First-principles data

According to PBEsol+DMFT, iron monoboride in P-6m2, hexagonal has a max. long-lived d moment (PM state) of 0.165 μ_B, an instantaneous d-shell moment (maximum over sites) of 1.639 μ_B and a quasiparticle mass enhancement 1/Z of 1.389.
According to r2SCAN+D3(BJ), W3VS2Se4Te2 in P3m1 has a ΔHf of -0.59 eV/atom.
At the r2SCAN+D3(BJ) level, α-perfluoromethane in C2/c, monoclinic (remark: doubtful: two programs disagree under rVV10) shows a mean atomic volume of 12.7 Å^3/atom. When it is measured, the volume is 13.32 Å³/atom (diffraction).
At the GGA-PBEsol level, Al1 B5 N4 Sb2 in R3, rhombohedral shows a DOS near EF (about ±0.4 eV) of 0.092 states/eV per atom.